First-principles data

At the PET-OMat-S (machine-learned potential) level, monoclinic Al5Cu2IrNi2 (Cm) (remark: without LO-TO splitting) shows a highest zone-center phonon of 382 cm⁻¹. At the PBEsol level, cubic NiSi2 (Fm-3m) (remark: without LO-TO splitting) shows a highest zone-center phonon of 330 cm⁻¹. At the SevenNet-0 (machine-learned potential) level, PtNi3 (Pm-3m) (on the lattice of MnNi3) (remark: without LO-TO splitting) shows a highest zone-center phonon of 255 cm⁻¹. According to rigid-ion Morse (force field), SiO2 (P3121) (remark: without LO-TO splitting) has a highest zone-center phonon of 1052 cm⁻¹. Measurements on it find a highest zone-centre phonon of 1157 cm⁻¹ (1.5 K, infrared reflectivity fit). According to MACE-MPA-0 (machine-learned potential), tetragonal CoMg2O4Zn (P4mm) (remark: not the ground state; without LO-TO splitting) has a highest zone-center phonon of 494 cm⁻¹. At the SevenNet-0 (machine-learned potential) level, half-Heusler BiPtY (remark: without LO-TO splitting) shows a highest zone-center phonon of 134 cm⁻¹. According to PBE, BaCaHf2O6 (Pmm2) (remark: without LO-TO splitting) has a highest zone-center phonon of 753 cm⁻¹. At the PBE level, tetragonal NbRu (-1% [110] uniaxial strain) (remark: without LO-TO splitting) shows a highest zone-center phonon of 151 cm⁻¹. At the PBEsol level, trigonal BiH6InMg (P3m1) (remark: without LO-TO splitting) shows a highest zone-center phonon of 1449 cm⁻¹. According to PET-OMat-S (machine-learned potential), PdNi3Pt2Si2 (Pm) (remark: without LO-TO splitting) has a highest zone-center phonon of 367 cm⁻¹. According to TPSS, C40 CrSi2 (remark: without LO-TO splitting) has a highest zone-center phonon of 488 cm⁻¹. Measurements on it find a highest zone-centre phonon of 456 cm⁻¹ (single crystal, 295 K, circularly polarised Raman). According to PET-OMat-S (machine-learned potential), SnGePb (Imm2) (remark: without LO-TO splitting) has a highest zone-center phonon of 196 cm⁻¹. At the SevenNet-0 (machine-learned potential) level, rhombohedral F4LiSc (R-3m) (remark: without LO-TO splitting) shows a highest zone-center phonon of 470 cm⁻¹. According to MACE-MPA-0 (machine-learned potential), tetragonal ordered AlP0.2As0.8 (I-4m2) (remark: without LO-TO splitting) has a highest zone-center phonon of 404 cm⁻¹. According to PET-MAD-S 1.6 (machine-learned potential), Pb2GeSn (Pmm2) (remark: without LO-TO splitting) has a highest zone-center phonon of 200 cm⁻¹. At the MACE-MPA-0 (machine-learned potential) level, tetragonal IrMn6Ni (P4/mmm) (remark: without LO-TO splitting) shows a highest zone-center phonon of 235 cm⁻¹. According to PBE, orthorhombic HfO4Si (Cmmm) (remark: without LO-TO splitting) has a highest zone-center phonon of 831 cm⁻¹. When HfO4Si (I41/amd) is measured, the highest zone-centre phonon is 1018 cm⁻¹ (Raman spectroscopy). At the PBEsol level, orthorhombic ordered Ge0.5Si0.5O2 (P21212) ((100) biaxial strain, ε = -1.2%) (remark: without LO-TO splitting) shows a highest zone-center phonon of 858 cm⁻¹. At the SevenNet-0 (machine-learned potential) level, TiTaCr2C2 (P4mm) (remark: without LO-TO splitting) shows a highest zone-center phonon of 738 cm⁻¹. According to PBEsol, a sheet of GaI3 (on the lattice of InI3) (remark: without LO-TO splitting) has a highest zone-center phonon of 208 cm⁻¹. According to PET-MAD-S 1.6 (machine-learned potential), tetragonal BaIn6Zr (P4/mmm) (remark: without LO-TO splitting) has a highest zone-center phonon of 149 cm⁻¹. According to LDA, trigonal AlGa2N3 (P3m1) (-1.5% [11-20] uniaxial strain) (remark: without LO-TO splitting) has a highest zone-center phonon of 768 cm⁻¹. According to PBEsol, orthorhombic CuSScSe (Pmm2) (remark: without LO-TO splitting) has a highest zone-center phonon of 358 cm⁻¹. According to WC, 2H-AlP (remark: without LO-TO splitting) has a highest zone-center phonon of 439 cm⁻¹. According to PET-MAD-S 1.6+D3(BJ) (machine-learned potential), rhombohedral Sb2Se2Te (R-3m) ((0001) biaxial strain, ε = +1%) (remark: without LO-TO splitting) has a highest zone-center phonon of 202 cm⁻¹. At the SevenNet-0 (machine-learned potential) level, monoclinic InO7ScSi2 (C2) (remark: without LO-TO splitting) shows a highest zone-center phonon of 1106 cm⁻¹. At the PBEsol level, InAlAsSb (P3m1) (+1% uniaxial strain along [11-20], other dimensions held) (remark: without LO-TO splitting) shows a highest zone-center phonon of 289 cm⁻¹. According to PBE, orthorhombic ordered Si0.5Ge0.5 (Imm2) (remark: without LO-TO splitting) has a highest zone-center phonon of 450 cm⁻¹. When Si0.5Ge0.5 (diamond-type random alloy, Fd-3m) is measured, the highest zone-centre phonon is 490 cm⁻¹ (film, 300 K, Raman scattering). According to SevenNet-0 (machine-learned potential), orthorhombic ordered PbTi0.5Zr0.5O3 (Pmm2) (remark: without LO-TO splitting) has a highest zone-center phonon of 714 cm⁻¹. According to PBEsol, rhombohedral CaO2Zn (R-3m) (remark: without LO-TO splitting) has a highest zone-center phonon of 533 cm⁻¹. At the PBE+D3(BJ) level, BiSbSeTe2 (R3m) (remark: without LO-TO splitting) shows a highest zone-center phonon of 169 cm⁻¹. At the SevenNet-0 (machine-learned potential) level, a two-dimensional structure of Bi2S3 (remark: without LO-TO splitting) shows a highest zone-center phonon of 245 cm⁻¹.